Calculated properties

Task: estimate the r2SCAN+rVV10 result for C₂H₆Cl₅TaTe (No. 36).
Answer: m_h* (harmonic average over directions) 1.712 mₑ

Q: What does PBEsol give for cuprous ferrite (No. 12) (+2.4% (001) biaxial strain, out-of-plane dimension fixed)?
A: The magnetization M is 0.00 Bohr magnetons per atom.
Experimentally, unstrained CuFeO2 (delafossite, rhombohedral, R-3m) has a saturation moment per atom of 1.25 μB (powder, in a saturating field, 8 K, pulsed-field magnetization).

Q: What does LDA give for Cd₄ZnS₅ (No. 119) ((001) plane strained biaxially by -2.4%)?
A: The elastic strain energy is 5.174 meV atom⁻¹ and the mean biaxial stress (tension positive) is -1.484 GPa.

Q: What does PBEsol give for PdNi2Zn (P4/mmm)?
A: The magnetization M is 0.27 Bohr magnetons per atom.

Q: What does PBEsol give for SnGe₅Se₅Te (No. 10) (at a pressure of 3 GPa)?
A: The mean atomic volume is 22.0 A^3/atom.

Q: What does evGW0@r2SCAN give for BaGeBr6 (Fm-3m)?
A: The calculated minimum direct energy gap is 3.601 eV.

Q: What does HSE06 give for TaAu (No. 123)?
A: The bulk modulus B_0 is 210 GPa.

Q: What does HSE06 give for sodium indate (No. 166)?
A: The formation energy per atom is -1.71 eV atom⁻¹.

Q: What does HSE06+D3 give for carbon dioxide (No. 60) (at a pressure of 1.5 GPa)?
A: The a-axis lattice constant is 4.635 angstrom, the b-axis length is 6.119 angstrom, the lattice constant c is 5.692 angstrom, the mass per unit volume is 1.811 g/cc, the ⟨d_NN⟩ is 1.161 angstrom and the minimum distance from O to its nearest neighbors is 1.161 angstrom.
In the lab, CO2 (solid, Pa-3) at ambient pressure shows a density of 1.53 g/cm³ (solid).

Q: What does PBE0 give for Pb₄GeSe₃Te₂ (No. 166)?
A: The calculated minimum direct energy gap is 1.222 eV.

Task: estimate the r2SCAN result for tetragonal Nb₅Ge₃ ((100) plane strained biaxially by -0.5%).
Answer: lattice constant c 11.97 angstrom, mass per unit volume 8.489 g/cc, ⟨d_NN⟩ 2.623 angstrom, minimum distance from Ge to its nearest neighbors 2.537 angstrom, longest Ge bond length in the first coordination shell 2.992 angstrom and out-of-plane strain ε_⊥ for the (100) orientation 0.304 %
In the lab, unstrained Nb5Ge3 (W5Si3 type, I4/mcm) shows a density of 8.55 g/cm³ (X-ray density). In the lab, unstrained Nb5Ge3 (α, Mo5Si3 type, I4/mcm) shows a = 10.148, c = 5.152 Å.

Task: estimate the evGW0@r2SCAN result for cristobalite-type germanium dioxide (No. 92).
Answer: calculated minimum direct energy gap 6.796 eV
Measurements on GeO2 (rutile, P42/mnm) find a band gap of 4.68 eV (10 K, optical absorption).

Task: estimate the r2SCAN+D3(BJ) result for sodium hexachloropalladate(IV) (No. 148).
Answer: calculated minimum direct energy gap 1.786 eV

Q: What does rSCAN give for CrMn₂Pt (No. 225) (remark: doubtful: the run may have ended in a false, metastable or unconverged electronic or spin state)?
A: The magnetization M is 2.29 Bohr magnetons per atom.

Task: estimate the HSE06 result for Co3Pt5 (P4/mmm) (remark: doubtful: it includes the strain energy of another functional's geometry).
Answer: formation energy per atom -0.40 eV atom⁻¹

Task: estimate the r2SCAN result for TaRhGa (No. 62) (using the ScRhGa cell parameters).
Answer: near-Fermi-level density of states (DOS, window half-width ≈ 0.4 eV) 0.628 states/eV per atom

Task: estimate the LAK result for SrMg₂Pd (No. 63).
Answer: calculated band gap E_g 0.00 eV

Q: What does HSE06 give for SnPb₄Se₅ (No. 166)?
A: The formation energy per atom is -0.57 eV atom⁻¹.

Q: What does HLE17 give for rutile SnO2 (P42/mnm) (+1.5% shear strain between [110] and [001])?
A: The calculated minimum direct energy gap is 1.482 eV.
Experimentally, SnO2 (P42/mnm) has a band gap of 3.5 eV (n-type electrode).

Task: estimate the LDA result for RuCo₆Ag₃ (No. 156).
Answer: near-Fermi-level density of states (DOS, window half-width ≈ 0.2 eV) 0.872 states/eV per atom, spin polarization near the Fermi level -33.74 % and maximum local spin moment 1.611 μ_B

Q: What does r2SCAN give for face-centered cubic argon (at a pressure of 1.5 GPa)?
A: The CBM effective mass is 0.53 mₑ.
As measured, Ar (solid, Fm-3m) at ambient pressure has an electron mass of 0.5 m_e (from Wannier series of Xe impurity, impurity exciton spectra).

Q: What does B3PW91 give for Zn₂Cd₂SSe₃ (No. 113) (using the Mg₂Zn₂SSe₃ cell parameters)?
A: The calculated band gap E_g is 2.42 eV.

Task: estimate the DSH+SOC result for scheelite LuNbO4 (I41/a).
Answer: calculated minimum direct energy gap 6.776 eV

Q: What does r2SCAN0 give for monoclinic Cu2GeS3 (Cc)?
A: The calculated minimum direct energy gap is 2.256 eV.
As measured, it has a band gap of 1.59 eV (exciton photoluminescence).

Q: What does r2SCAN give for Mg₂Sc₂Li (No. 139) ((100) plane strained biaxially by +1%)?
A: The elastic strain energy is 0.839 meV atom⁻¹ and the mean biaxial stress (tension positive) is 0.671 GPa.

Task: estimate the PBEsol result for Fe₃CoMn₂ (No. 12) (remark: doubtful).
Answer: mass per unit volume 8.994 g/cc, ⟨d_NN⟩ 2.418 angstrom, a-axis lattice constant 7.797 angstrom, b-axis length 3.434 angstrom, lattice constant c 4.909 angstrom and conventional-cell β 109.1 °

Task: estimate the GFN1-xTB (tight binding) result for Pb₃HgSe₄ (No. 1) (remark: doubtful).
Answer: lowest ω_opt(Γ) (< 0 if imaginary) 36.52 1/cm

Q: What does vdW-DF2 give for Co₆NiGe₄ (No. 156) (remark: doubtful: it includes the strain energy of another functional's geometry)?
A: The formation energy per atom is 0.27 eV atom⁻¹.

Q: What does HSE06 give for HfCrN (No. 129) (-1% [001] uniaxial strain)?
A: The mean atomic volume is 11.7 A^3/atom.

Q: What does MACE-MPA-0 (machine-learned potential) give for Ag₂AuCu₅ (No. 65)?
A: The mean atomic volume is 14.4 A^3/atom.

Q: What does r2SCAN give for Ni7Pd2 (P-62m)?
A: The calculated band gap E_g is 0.00 eV.

Q: What does PBEsol give for Rh₁₀HfGe₅ (No. 6)?
A: The calculated band gap E_g is 0.00 eV.